How well do first-principles methods describe C8H4CuN4NiS4 (P42/mmc)?

Volume: calculated: r2SCAN+rVV10 16.96 Å³/atom | measured: 17.05 Å³/atom (298 K, diffraction)